First-principles data

Ca1 F4 Lu2 O2 (P-3m1) was studied in an estimate of Eu²⁺'s light (r²SCAN+U ΔSCF and a learned potential's force constants, scaled to measurement), where its estimated energy of Eu²⁺'s 5d-4f emission equals 2.80 eV.